Computed values

Compound & Space group & Case & expt. & Method & Remark & Result \\
\hline
Nb₂WVSe₈ & Cmmm & - & - & PBEsol & - & energy of formation -0.50 eV per atom \\
BaGe₂ & P-3m1 & - & BaGe2 (I41/amd): volume 27.93 Å³/atom (diffraction) & WC & - & volume 27.6 Å³ per atom \\
MoNi₃ & Pmmn & biaxially strained by +2.4% in the (001) plane & - & r2SCAN & - & density of states within about 0.2 eV of the Fermi level 0.807 states/eV per atom; energy relative to the unstrained cell 17.00 meV/atom; mean in-plane stress, positive in tension 9.508 GPa \\
LaCdIn₅ & P4/mmm & - & - & PBEsol & doubtful & density of states within about 0.2 eV of the Fermi level 0.373 states/eV per atom; elastic constant C33 83.89 GPa \\
TiMoTaO₆ & P-31c & - & - & PBEsol & - & net moment 0.33 μB per atom \\
MnFePt₃Ni₃ & C2/m & - & - & PBEsol & - & net moment 1.19 μB per atom \\
ZrRuCoGa & P-42m & - & - & MACE-MPA-0 (machine-learned potential) & - & energy of formation -0.48 eV per atom \\
TiPtNi₂Si₄ & Pm & -1% uniaxial deformation along [001] & - & PBEsol & - & volume 13.5 Å³ per atom \\